Simulation summary

With HISS, we obtain for the (1 1 0) surface of LaCN2F in P2_1/m, No. 11 (6.3-Å-thick slab) (remark: doubtful: the cells may differ in a second way, such as a distortion that only some of them made, so their differences needn't come from the stated change) an ionization energy of 6.63 eV.
Calculations on the (1 0 0) surface of CuHfGe2 in P4/nmm, No. 129 (7.5-Å-thick slab) with LDA yield an average DOS within approximately ±0.2 eV of the Fermi level of 0.632 states/eV per atom.
With r2SCAN, we obtain for the (10-10) surface of In3Pd2Ca3Ge in P-62m, No. 189 (6.6-Å-thick slab) an average distance from each atom to its closest neighbor of 2.833 Å, a film thickness (nucleus to nucleus) of 5.128 Å and a shortest interatomic distance of 2.708 Å.
Calculations on a substitutional zirconium impurity at the vanadium site (Zr_V) in V2CS in P6_3/mmc, No. 194 (on 1 of 16 sublattice sites) with r2SCAN yield an average DOS within approximately ±0.4 eV of the Fermi level of 0.651 states/eV per atom.
Calculations on β-WSi2 with rVV10 yield a calculated energy gap between occupied and unoccupied states of 0.000 eV.
With r2SCAN, we obtain for the (0 1 0) surface of Al6Cu5Rh in Cmmm, No. 65 (6.3-Å-thick slab) a surface formation energy of 1.24 J/m^2.
With r2SCAN, we obtain for Li2O in Fm-3m, No. 225 a cell length a of 4.573 Å. Experiment gives Li2O (Fm-3m) a = 4.606 Å (neutron scattering).
Calculations on HgCdLi2Cs2Se4 in C222, No. 21 with N12 yield a reciprocal of the direction-averaged inverse hole effective mass of 0.505 m₀, a VRH shear modulus G of 13.04 GPa, an E_VRH of 32.60 GPa, a highest zone-center phonon frequency of the computed cell of 326.3 cm⁻¹, an alloy formation enthalpy from the I-4m2 parent compounds CsLiHgSe2 and CsLiCdSe2 of 0.488 meV per atom and a ν_H of 0.250.
Calculations on Pt3Rh in I4/mmm, No. 139 with OFR2 yield a calculated band gap E_g of 0.00 eV.
With HISS+SOC, we obtain for the (010) surface of AgCdAlTe3 in Cm (4.4 Å film) a calculated minimum direct band gap of 2.998 eV.
Calculations on MoHfGe in Pnma, No. 62 with PET-OMat-S (machine-learned potential) yield a heat of formation of -0.54 eV/atom.
Calculations on the (1 0 1) surface of GaPt3 in I4/mcm, No. 140 (6.7-Å-thick slab) with HSE06 (remark: doubtful: the cells may differ in a second way, such as a distortion that only some of them made, so their differences needn't come from the stated change) yield a work function of 5.20 eV.
With r2SCAN, we obtain for B2AsP in P-4m2, No. 115 a cell length a of 3.292 Å and a c of 4.663 Å.
Calculations on a substitutional copper impurity at the gold site (Cu_Au) in Zn3Au4Ti in P4/mmm, No. 123 (on 1 of 16 sublattice sites) with optB88-vdW (remark: doubtful: it includes the strain energy of another functional's geometry) yield a substitutional energy of 0.37 eV.
With HSE06, we obtain for Se substituting for O (site 2 of 3) in GeO2 in Ama2 (1 in 24) a calculated largest energy gap near the Fermi level of 3.784 eV and a calculated energy gap between occupied and unoccupied states of 3.784 eV. Experimentally, undoped GeO2 (rutile, P42/mnm) has a band gap of 4.68 eV.
Calculations on a substitutional zirconium impurity at the tantalum site (Zr_Ta) in WTaN in P4/nmm, No. 129 (on 1 of 8 sublattice sites) with PBEsol yield a substitutional energy of -1.21 eV.
Calculations on the (0 1 0) surface of PdHfSi2 in Pmc2_1, No. 26 (13.9-Å-thick slab) with r2SCAN+rVV10+SOC (remark: doubtful: it includes the strain energy of another functional's geometry) yield a surface formation energy of 2.82 J/m^2.
With r2SCAN, we obtain for the (1 0 0) surface of VBaAs2O8 in C2/m, No. 12 (12.3-Å-thick slab) an average DOS within approximately ±0.2 eV of the Fermi level of 0.144 states/eV per atom, a spin polarisation in the vicinity of the Fermi level of -99.13 % and a largest local spin magnetic moment μ_spin of 0.171 Bohr magnetons.
With SevenNet-0+D3(BJ) (machine-learned potential), we obtain for a substitutional arsenic impurity at the sulfur site (As_S) (site 8 of 8) in TiZrHf2S8 in P1, No. 1 (on 1 of 16 sublattice sites) a substitutional energy of 2.27 eV.
Calculations on Pt3Mg in Cmmm, No. 65 with LDA yield a heat of formation of -0.56 eV/atom. In the lab, Pt3Mg (Pm-3m) shows a formation enthalpy of -178 kJ/mol (powder, 298 K, solution calorimetry in tin).
With r2SCAN, we obtain for NiLa2GeO6 in C2/m, No. 12 (remark: not the ground state) a cell length a of 9.496 Å, a lattice parameter b of 5.462 Å and a c of 5.546 Å.
Calculations on Hf2SiGeO8 in I-4m2, No. 119 with revTPSS yield a volume per atom of 11.2 A^3/atom.
With r2SCAN, we obtain for the (1 1 0) surface of BiFeBa2O6 in Fm-3m, No. 225 (5.8-Å-thick slab) (remark: not the ground state) an ionization energy of 5.49 eV.
Calculations on the (0 1 0) surface of alpha-PbO2-type MgF2 (5.6-Å-thick slab) with r2SCAN yield an ionization energy of 9.09 eV.